## Ag5Pt (P-62m)
GGA-PBEsol results
formation energy: 0.0 eV/atom

## Sc2CF2 (R-3m)
vdW-DF2 results
formation energy: -2.8 eV/atom

## ordered Mg0.25Zn0.75S0.5Se0.5 (R3m)
r²SCAN+SOC results
remark: doubtful: it includes the strain energy of another functional's geometry
formation energy: -0.8 eV/atom

## InAgPdBa (R3m)
MACE-MPA-0 (machine-learned potential) results
formation energy: -0.5 eV/atom

## Sc2CoPd (P4/mmm)
GGA-PBEsol results
formation energy: -0.6 eV/atom

## Sn3HfS7Se (R3m)
LDA results
remark: doubtful: it includes the strain energy of another functional's geometry
formation energy: -0.8 eV/atom

## Mg2Si2PSb2As (C2)
r²SCAN results
formation energy: -0.3 eV/atom

## AgZn2GaO4 (I-42m)
r²SCAN results
formation energy: -1.4 eV/atom

## BeLi2SiTe4 (I-4)
HSE results
formation energy: -0.6 eV/atom

## Sc3LuN4 (P4/mmm)
PET-OMAD-S (machine-learned potential) results
formation energy: -2.0 eV/atom

## CaRb2Br2I2 (I4/mmm)
GGA-PBEsol results
formation energy: -1.9 eV/atom

## K3Ag3AsP (R3m)
r²SCAN+D4 results
formation energy: -0.4 eV/atom

## RuPSe (P21/c)
PET-OMat-S (machine-learned potential) results
formation energy: -0.5 eV/atom

## Au4Sc (I4/m)
r²SCAN results
formation energy: -0.6 eV/atom
measured: formation enthalpy -286.5 kJ/mol (high-temperature direct synthesis calorimetry)

## NiYB2 (Amm2)
r²SCAN results
formation energy: -0.4 eV/atom

## Zn6SSe2Te3 (Pm)
GGA-PBEsol results
formation energy: -0.5 eV/atom